[r2SCAN meta-GGA] NbCu₂O₄F in No. 14: calculated min. direct gap = 1.04 eV
[HSE06 hybrid DFT] ZnGeSb₂ in No. 33: calculated min. direct gap = 0.60 eV, bandgap calculated with spin–orbit coupling (SOC) = 0.33 eV
[HSE06 hybrid DFT] Cu₂MgCaAs₂ in No. 11: calculated min. direct gap = 0.76 eV
[HSE06 hybrid DFT] 3R-ScCuO₂: calculated min. direct gap = 3.65 eV; vs experiment: optical gap = 3.88 eV (3-layer polytype, powder, UV-vis absorption spectra)
[HSE06 hybrid DFT] Cs3SiTe3 in C2/m: calculated min. direct gap = 2.71 eV
[r²SCANh] Be₂MgH₆ in No. 15: calculated min. direct gap = 6.15 eV, theoretical density = 1.03 g cm⁻³, energy relative to competing phases = 17 meV atom⁻¹
[r²SCAN+U] beta-Ni₂P₂O₇: calculated min. direct gap = 4.10 eV
[r²SCAN+U] Ge₃MoO₆ in No. 148: calculated min. direct gap = 2.90 eV